With PBEsol, we obtain for hcp yttrium (+1% biaxial strain in the (0001) plane) a wavenumber of the lowest-lying optical phonon at the Brillouin zone centre (negative if imaginary) of 92.24 1/cm, a basal-plane resistivity due to electron-phonon scattering at room temperature of 67.25 μΩ·cm, a phonon-limited resistivity along the c axis at room temperature of 29.02 μΩ·cm, an electron-phonon coupling strength λ of 0.614 and an electronic mean free path at room temperature of 2.394 nm. Experiment gives unstrained Y (α, P63/mmc) an electron–phonon coupling constant of 0.3. Experiment gives unstrained Y (α, hcp, P63/mmc) a resistivity of 72 μΩ cm (in the basal plane, 298 K) and a resistivity of 35 μΩ cm (along c, 298 K). With GFN1-xTB (tight binding), we obtain for diamond cubic elemental tin (+2% uniaxial strain along [111]) a ΔE vs. the undeformed cell of 3.306 meV per atom and a longitudinal stress in uniaxial tension (+) or compression (−) of 1.452 GPa. With PBE, we obtain for In2BP3 in No. 119 a Debye temperature from elastic constants of 362.3 K. Calculations on α-Ta2C in P-3m1 with r2SCAN yield a DOS within ~0.2 eV of E_F of 0.226 states/eV per atom. Calculations on RbO3F in R3m with GW (G0W0@PBE) yield a calculated energy band gap of 5.43 eV. Calculations on ordered Na1.5Li0.5O in No. 224 with PBEsol yield a V/N of 12.8 Å³ per atom. With PBEsol on HSE06 bands + spin-orbit coupling, we obtain for ordered Ga0.5Al0.5P in No. 115 an electron mobility averaged over all directions at room temperature of 233.6 cm2/V·s, an electron mobility in the ab plane at room temperature of 183.6 cm2/V·s, an electron mobility along the c axis at room temperature of 333.8 cm2/V·s, a Tr(μ_h)/3 at room temperature of 134.7 cm2/V·s, a 300 K ab-plane hole mobility μ_h of 137.3 cm2/V·s and a c-axis hole mobility at room temperature of 129.4 cm2/V·s. With PET-OMAD-S (machine-learned potential), we obtain for rutile magnesium difluoride in No. 136 (at 3 GPa) a V/N of 10.7 Å³ per atom. Experiment gives MgF2 (P42/mnm) at ambient pressure a volume of 10.88 Å³/atom (diffraction).